Simulation summary

Q: What does r2SCAN+rVV10 give for MnNi6GeTe [Amm2]?
A: The density is 8.44 g/cm³, the energy above competing phases is 48 meV/atom, the cohesive energy is 4.60 eV/atom and the states at Fermi level is 0.54 per eV per atom.

Q: What does PBE give for ScTiCu2 [P4/mmm]?
A: The shear modulus is 41 GPa and the Young's modulus is 109 GPa.

Q: What does r2SCAN+U give for CuNiF5 [C2/c]?
A: The density is 4.27 g/cm³ and the energy above competing phases is 94 meV/atom.

Task: estimate the PBE result for Fe5SiB2 [I4/mcm].
Answer: net moment 1.08 μB per atom
Experimentally, it has a saturation moment per atom of 1.133 μB (tetragonal Cr5B3 type, ceramic, 5 K, SQUID magnetometry).

Q: What does r2SCAN give for K2PdAs2 [Cmcm]?
A: The energy of formation is -0.45 eV per atom.

Q: What does r2SCAN+U+rVV10 give for VWCl6 [P-31m]?
A: The density is 3.77 g/cm³.

Q: What does HSE06 give for Sn5Sb2Te6Se2 [P-3m1]?
A: The calculated band gap is 0.28 eV.

Q: What does r2SCAN+U give for BaCrF4 [R-3]?
A: The net moment is 0.67 μB per atom.

Task: estimate the a learned potential (on structures that it relaxed and DFT didn't) result for V6ReSi [Pm-3] (ion: V, by: vacancy, directions: 1).
Answer: migration barrier for V by vacancies, by a learned potential 1.26 eV

Task: estimate the HSE06 result for ZnCl2 [P4_2/nmc].
Answer: calculated band gap 5.44 eV

Task: estimate the r2SCAN result for TiV2O5 [C2/c].
Answer: largest atomic moment 1.38 μB, magnetisation 0.00 T and lead of parallel spins over the best other order -1 meV per magnetic atom

Task: estimate the r2SCAN+U result for TiTc2O6 [P-31m].
Answer: calculated band gap 1.19 eV

Q: What does r2SCAN+U+rVV10 give for GaWCl8 [Cmcm] (remark: the magnetic order is undecided)?
A: The net moment is 0.10 μB per atom.

Q: What does r2SCAN give for Rb2ZnSiTe4 [I-42m]?
A: The volume is 34.4 Å³ per atom.

Q: What does r2SCAN give for MnAl [P4/mmm] (no spin)?
A: The density is 5.62 g/cm³, the cohesive energy is 3.24 eV/atom and the states at Fermi level is 1.608 per eV per atom.
In the lab, MnAl (τ (L1_0), P4/mmm) shows a density of 5.2 g/cm³.

Q: What does HSE06 give for BaPtO3 [C2/m]?
A: The calculated least direct gap is 3.75 eV.

Q: What does r2SCAN give for Ca2NpF8 [I4/mmm]?
A: The bulk modulus is 63 GPa.

Q: What does HSE06 give for LiGe2N3 [Cmc2_1]?
A: The calculated band gap is 4.43 eV.
As measured, it has a band gap of 4.16 eV.

Task: estimate the r2SCAN+rVV10 result for Na2Y2Sb2O [I4/mmm].
Answer: bulk modulus 63 GPa

Q: What does PBE give for LaFeH5 [Immm]?
A: The net moment is 0.00 μB per atom.

Task: estimate the r2SCAN linear response, mean field result for Heusler TiMnCo2 [Fm-3m] (transition: Curie).
Answer: mean-field Curie temperature by linear response 1782 K

Q: What does PBE give for Mg4Mo3O13 [P-43m]?
A: The calculated band gap is 3.90 eV.

Task: estimate the r2SCAN result for AgRe2O6 [P4/mmm].
Answer: volume 12.3 Å³ per atom

Task: estimate the r2SCAN result for LaCuSeS [P21/c].
Answer: volume 21.8 Å³ per atom

Task: estimate the r2SCAN+rVV10 result for Hf2Zr3P2Te4 [R-3m].
Answer: energy of formation -1.23 eV per atom

Q: What does r2SCAN+U give for YbCoO3 [Pnma] (remark: the magnetic order is undecided)?
A: The net moment is 0.20 μB per atom.

Task: estimate the PBEsol+DMFT at 600 K, paramagnetic result for Cs2CoPdF6 [P4/mmm] (double counting: following, kelvin: 600).
Answer: paramagnet's gap by DMFT 3.6 eV, paramagnet's largest lasting local moment along one axis by DMFT 2.9 μB and largest instantaneous local moment along one axis by DMFT 2.96 μB

Task: estimate the r2SCAN result for PdB [P6_3/mmc].
Answer: volume 10.8 Å³ per atom

Task: estimate the r2SCAN result for SnRuS [Pmn2_1].
Answer: net moment 0.00 μB per atom

Q: What does r2SCAN+U give for WO(PO4) [Pna21]?
A: The density is 4.99 g/cm³ and the energy above competing phases is 6 meV/atom.

Q: What does r2SCAN+rVV10 give for ordered K0.5Na0.5Te [Pmma]?
A: The bulk modulus is 17 GPa.

Q: What does r2SCAN give for ScNi2P2 [I4/mmm]?
A: The density is 5.77 g/cm³, the energy above competing phases is 6 meV/atom, the cohesive energy is 5.03 eV/atom and the states at Fermi level is 0.28 per eV per atom.